First-principles data

formula; symmetry; method; E_f [eV/atom]; measured
half-Heusler yttrium platinum antimonide; -; PBE0; -1.45; -
C15 HfV2; Fd-3m; r2SCANh; -0.06; -
CaCoO5As; #19; r2SCAN+U; -1.97; -
plutonium monoantimonide (PuSb); #123; r2SCAN+rVV10; -0.92; PuSb (Fm-3m): formation enthalpy = -150 kJ/mol (298 K)
TiEuRbO4; #129; r²SCAN; -2.98; -
AuCs3Cl; #11; r2SCAN+rVV10; -1.00; -
Sc3AuCN; P-3m1; r²SCAN; -1.12; -
Zn3Pt2Ba4; #12; r²SCAN; -0.50; -
MgCu2-type Pt2Nd; -; PBE0; -1.20; formation enthalpy = -293.8 kJ/mol (powder, direct synthesis calorimetry)
La4SbAs2; #63; r2SCAN+rVV10; -1.47; -
Fr2BiF6; P-3m1; r²SCAN; -2.62; -
Nb2CuSe4S2; #12; r2SCAN+rVV10; -0.76; -
Ba6TeS4; Cmcm; r2SCAN+rVV10; -2.13; -
zincblende indium arsenide; #216; MS2; -0.24; formation enthalpy = -58.6 kJ/mol (298 K)
L12 Pt3Fe; -; PBE0; -0.46; formation enthalpy = -82.78 kJ/mol (high-temperature direct synthesis calorimetry)
Ba6AsN; #12; r2SCAN+rVV10; -0.61; -
P3Te2O12; #148; r²SCAN; -1.73; -
AlCuOTe; #129; r²SCAN; -1.08; -
PuLiNS; #166; r²SCAN; -1.66; -
K4Pu3TiS8; R-3m; r2SCAN+rVV10; -1.86; -
BiRb3F7; #8; r²SCAN; -2.68; -
LiPbC2O6; #148; r²SCAN; -1.51; -
SrNiN; P42/mmc; r²SCAN; -0.64; -
RuMn3Nb2; #5; r²SCAN; -0.12; -